When KLi2CuO2 in I4/mmm is calculated with HSE06 (remark: doubtful: it includes the strain energy of another functional's geometry), the formation energy is -1.3 eV per atom.
We ran HSEsol on PtTe2 in P-3m1 and found that its volume is 24 Å³ per atom. Measurements on PtTe2 (P-3m1) find a volume of 24.43 Å³/atom (diffraction).
When AgMg$_2$GaSe$_4$ (silver magnesium gallium selenide) in I$\bar{4}$2m, no. 121 is calculated with r2SCAN, the calculated smallest direct gap is 2.000 eV.
When Zn$_2$Pb$_4$S$_3$Se$_3$ in C2/m, no. 12 (in the unit cell of Pb$_4$Sn$_2$S$_3$Se$_3$) is calculated with HSE06, the calculated smallest direct gap is 1.330 eV.
We ran B3LYP on NaGaAs (sodium gallium arsenide) in C2/m, no. 12 ((001) plane strained biaxially by -3%, remaining dimensions unchanged) and found that its calculated band gap is 1.3 eV.
We ran MGGAC on CrFeCoPb intermetallic in F$\bar{4}$3m, no. 216 (remark: doubtful: the cells may be in different spin or electronic states, so their differences needn't come from the stated change) and found that its net magnetic moment is 1.4 μB per atom.
When MgCu$_2$SiTe$_4$ in I$\bar{4}$, no. 82 is calculated with r2SCAN, the formation energy is -0.3 eV per atom.
When YCdRbBr$_5$Cl in P1, no. 1 (under uniaxial strain of +2% in the [001] direction, other dimensions fixed) is calculated with PBEsol, the energy relative to the unstrained cell is 0.472 meV/atom and the uniaxial stress, positive in tension is 0.207 GPa.
We ran r2SCAN on MgSr$_2$NSb in P4/mmm, no. 123 and found that its calculated band gap is 0.0 eV.
When GaIn$_3$P$_2$As$_2$ in Cm, no. 8 is calculated with r2SCAN, the mean distance from P to its 4 nearest neighbours is 2.534 Å.
We ran PBEsol on K3Ag3P2 in R-3m (on the lattice of K3Ag3As2) (remark: doubtful) and found that its static dielectric constant is 16.
We ran BLYP on Rb$_2$NaRhH$_6$ (rubidium sodium rhodium hydride) in P$\bar{3}$m1, no. 164 and found that its volume is 19 Å³ per atom.
When PdAgN$_2$ (palladium silver nitride) in R$\bar{3}$m, no. 166 is calculated with MACE-MPA-0 (machine-learned potential), the elastic constant C44 is 35.14 GPa, the Poisson's ratio (Hill average) is 0.357, the longitudinal speed of sound in a polycrystal is 5.008 km/s, the transverse speed of sound in a polycrystal is 2.363 km/s and the elastic Debye temperature is 335.2 K.
We ran HSE06 on PbLaO$_2$Br in I4mm, no. 107 (under biaxial strain of +1% in the (001) plane) and found that its calculated band gap is 3.8 eV.
When SnPb$_4$S$_3$TeSe in Imm2, no. 44 is calculated with LAK (remark: doubtful: it includes the strain energy of another functional's geometry), the energy of mixing from Pb4SnS3Se2 and Pb4SnS3Te2 in the Imm2 structure is -4.944 meV/atom.
When SnSi$_7$ (tin silicide) in P3m1, no. 156 (uniaxially strained by -2.4% along [1$\bar{1}$00]) is calculated with r2SCAN, the calculated band gap is 0.0 eV.